Simulation summary

rVV10 run on MnGeP2 [I-42d] finished: formation energy = -0.08 eV/atom
r2SCAN0 run on pseudo-hollandite Cr5TlSe8 finished: lattice constant a = 18.941 Å, lattice constant b = 3.663 Å, lattice constant c = 9.125 Å, cell angle β = 105.42 degrees [measured: a = 18.699, b = 3.594, c = 8.942 Å (diffraction, on the paper's own axes)]
CAM-B3LYP run on FeOCl [Pmmn], at the r2SCAN+U+rVV10 geometry finished: theoretical least direct gap = 5.90 eV
B3LYP run on reedmergnerite (NaSi3BO8) finished: theoretical least direct gap = 7.39 eV
PBE0 run on MgGa2S4 [C2/c] finished: formation energy = -1.05 eV/atom
r²SCAN run on CaTi2O4-type Cr2MgO4 finished: lattice constant a = 2.842 Å, lattice constant b = 9.485 Å, lattice constant c = 9.674 Å [measured: a = 2.851, b = 9.489, c = 9.679 Å (powder, X-ray diffraction, on the paper's own axes)]
r2SCANh run on rock salt LiI finished: theoretical band gap = 5.57 eV [measured: band gap 6.0 eV]
r2SCAN0 run on beta-GaS [P63/mmc] finished: isotropic shear modulus = 17.5 GPa, isotropic Young's modulus = 43.0 GPa, isotropic Poisson's ratio = 0.229, elastic constant C11 = 124 GPa, elastic constant C12 = 31.3 GPa, elastic constant C13 = 4.7 GPa [measured: C11 157 GPa (β, single crystal, Brillouin scattering), C12 33 GPa (295 K, ultrasound), C13 15 GPa (β, single crystal, Brillouin scattering)]